Calculated properties

zirconium nickel stannide half-Heusler by PW91 -> mean atomic volume 19.3 Å³ per atom; vs observed: volume 19.04 Å³/atom (diffraction)
GaAl2N3 in I-4m2 by PBEsol -> mean atomic volume 10.8 Å³ per atom
In4P3As in P-4m2 by PBEsol -> mean atomic volume 26.1 Å³ per atom
zinc-blende GaP in F-43m by PET-OMat-S (machine-learned potential) -> mean atomic volume 20.9 Å³ per atom; vs observed: volume 20.24 Å³/atom (diffraction)
cubic perovskite potassium trifluoromagnesate, at a pressure of 9 GPa by PET-OMat-S (machine-learned potential) -> mean atomic volume 12.0 Å³ per atom; vs observed: KMgF3 (Pm-3m) at ambient pressure: volume 12.67 Å³/atom (diffraction)
B2 PdCu in Pm3̄m by LDA -> mean atomic volume 12.6 Å³ per atom; vs observed: volume 13.34 Å³/atom (diffraction)
HfWC in P3m1 by PBEsol -> mean atomic volume 13.8 Å³ per atom
VW in Pm-3m by PW91 -> mean atomic volume 14.7 Å³ per atom
anti-CdI2-type disilver oxide by PET-OMAD-S (machine-learned potential) -> mean atomic volume 13.7 Å³ per atom; vs observed: Ag2O (Pn-3m): volume 17.98 Å³/atom (diffraction)
Heusler LuPd₂Pb in Fm3̄m by LDA -> mean atomic volume 18.3 Å³ per atom
B2 TiRu in Pm3̄m by PBEsol -> mean atomic volume 14.1 Å³ per atom; vs observed: volume 14.42 Å³/atom (diffraction)
Ba₂N (dibarium nitride) in R3̄m, (0001) plane strained biaxially by +2.4% by r²SCAN -> mean atomic volume 37.1 Å³ per atom; vs observed: unstrained Ba2N (R-3m): volume 35.03 Å³/atom (293 K, diffraction)
zinc-blende magnesium telluride by PET-OMAD-S (machine-learned potential) -> mean atomic volume 33.4 Å³ per atom; vs observed: MgTe (P63mc): volume 33.00 Å³/atom (diffraction)
cubic BAs in F-43m by PBE+D3 -> mean atomic volume 13.7 Å³ per atom; vs observed: volume 13.63 Å³/atom (diffraction)
YB₆ (yttrium hexaboride) in Pm3̄m, at a pressure of 2.5 GPa by AM05 -> mean atomic volume 9.5 Å³ per atom
ordered Sc₀.₂₅Ga₀.₇₅N in Cm by LDA -> mean atomic volume 12.1 Å³ per atom
MgO (magnesium monoxide), at a pressure of 9 GPa by PBEsol -> mean atomic volume 8.9 Å³ per atom; vs observed: MgO (Fm-3m) at ambient pressure: volume 9.33 Å³/atom (diffraction)
Sr₄SO₃ in Pm3̄m by PBEsol -> mean atomic volume 19.7 Å³ per atom
rutile-type silicon(IV) oxide, at a pressure of 2 GPa by r²SCAN -> mean atomic volume 7.7 Å³ per atom; vs observed: SiO2 (P42/mnm) at ambient pressure: volume 7.75 Å³/atom (diffraction)
CrB-type calcium monosilicide in Cmcm by PET-MAD-S 1.6 (machine-learned potential) -> mean atomic volume 23.8 Å³ per atom; vs observed: volume 24.22 Å³/atom (diffraction)
β-cristobalite-type germanium(IV) oxide in I4̄2d by PBEsol -> mean atomic volume 16.1 Å³ per atom; vs observed: GeO2 (P42/mnm): volume 9.20 Å³/atom (diffraction)
hexagonal WC in P-6m2 by r²SCAN -> mean atomic volume 10.4 Å³ per atom; vs observed: volume 10.38 Å³/atom (300 K, diffraction)
gahnite (zinc aluminate) by PBEsol -> mean atomic volume 9.5 Å³ per atom; vs observed: volume 9.44 Å³/atom (diffraction)
hexagonal dipalladium silicide by PBEsol -> mean atomic volume 13.9 Å³ per atom; vs observed: volume 13.94 Å³/atom (diffraction)
caesium silver antimony bromide double perovskite by PBEsol -> mean atomic volume 34.0 Å³ per atom
AlB2-type MgB2 in P6/mmm, -0.8% uniaxial strain along [0001] by PBEsol -> mean atomic volume 9.4 Å³ per atom; vs observed: unstrained MgB2 (P6/mmm): volume 9.68 Å³/atom (diffraction)
CuAl₃ intermetallic in R3̄m by PBEsol -> mean atomic volume 14.8 Å³ per atom
NbIr intermetallic in P4/mmm by PET-OMAD-S (machine-learned potential) -> mean atomic volume 15.6 Å³ per atom; vs observed: volume 15.67 Å³/atom (diffraction)
Ba₂MgWS₆ (barium magnesium tungsten sulfide) in Fm3̄m by LDA -> mean atomic volume 21.9 Å³ per atom
Mg₃Bi₂ (trimagnesium dibismuthide) in C2/m by PBE -> mean atomic volume 28.5 Å³ per atom
AlSb (aluminium antimonide) by LDA -> mean atomic volume 28.3 Å³ per atom; vs observed: volume 28.86 Å³/atom (diffraction)
rock-salt CaO in Fm-3m, at 15 GPa by r²SCAN -> mean atomic volume 12.5 Å³ per atom; vs observed: CaO (Fm-3m) at ambient pressure: volume 13.92 Å³/atom (300 K, diffraction)